| Formula | Space group | Case | measured | Method | Computed E_g (direct) [eV] |
|---|---|---|---|---|---|
| Ge1 Si11 | No. 5 | shear strain of +2.25% between the [100] and [010] directions | - | r2SCAN | 0.737 |
| ordered Cd₀.₅Zn₀.₅S | No. 186 | biaxially strained by -2% in the (101̄0) plane | - | GLLB-SC | 2.689 |
| ordered In₀.₅Ga₀.₅N | No. 156 | - | In0.5Ga0.5N (alloy, wurtzite, P63mc): band gap 1.75 eV (film, 295 K, optical absorption) | B3PW91 | 1.676 |
| zinc-blende ZnO | - | - | band gap 3.27 eV (zinc blende) | GW (G0W0@PBE) | 1.892 |
| ZrSi2O6 | C222 | - | - | PBE0 | 7.698 |
| Ge1 N8 Si4 Sn1 | No. 6 | biaxially strained by +1.5% in the (001) plane | - | GFN1-xTB (tight binding) | 1.698 |
| ordered Sn₀.₇₅Si₀.₂₅O₂ | No. 65 | - | - | GW (G0W0@PBEsol) | 2.983 |
| Mo2 S3 Te5 W2 | No. 6 | +0.75% uniaxial deformation along [100] | - | r²SCAN+D3(BJ) | 0.901 |
| Hf1 S4 Sn1 | No. 164 | +2.4% (0001) biaxial strain, out-of-plane dimension fixed | - | PBE0 | 3.281 |
| Ga3 In1 N6 Sc2 | No. 6 | biaxially strained by +1% in the (001) plane | - | PBEsol | 0.772 |
| O9 Pb3 Ti2 Zr1 | No. 65 | - | - | LAK | 2.719 |
| Cu2 In1 O4 Sc1 | No. 12 | - | - | PBE | 1.231 |
| Al3 As1 P2 | No. 156 | +1.5% uniaxial deformation along [0001] | - | GW (G0W0@PBE) | 3.130 |
| Ag1 Br4 Cu3 | No. 215 | - | - | GLLB-SC | 2.070 |
| HfSiO₄ (hafnium silicate) | No. 65 | shear strain of +3% between the [010] and [100] directions | - | PBEsol | 1.817 |
| WS₂ (tungsten disulfide) | - | sheet, uniaxially strained by +1.5% along a shortest lattice vector | - | PBE0@PBE | 2.877 |
| wurtzite lithium fluoride | - | biaxially strained by -2% in the (0001) plane | unstrained LiF (NaCl structure, Fm-3m): band gap 13.6 eV | PBE0@PBE | 10.83 |
| PbO | - | sheet | - | AM05 | 2.534 |
| In5GaN6 | P31m | - | - | PBE0 | 1.654 |
| Ag4 C1 Ge1 S6 | No. 8 | - | - | HSE06@PBE | 1.536 |
| ordered MoS₁.₅Se₀.₅ | No. 156 | +1% [112̄0] uniaxial strain, lateral dimensions fixed | - | PBE+D3(BJ) | 1.270 |
| Cd1 O6 Zn5 | No. 156 | 4 GPa | - | WC | 0.234 |
| AuBr | P42/ncm | -1.2% biaxial strain in the (001) plane | - | r²SCAN+D3(BJ) | 1.808 |
| Sn2GeMgO4 | - | sheet | - | HSE06@PBE | 3.324 |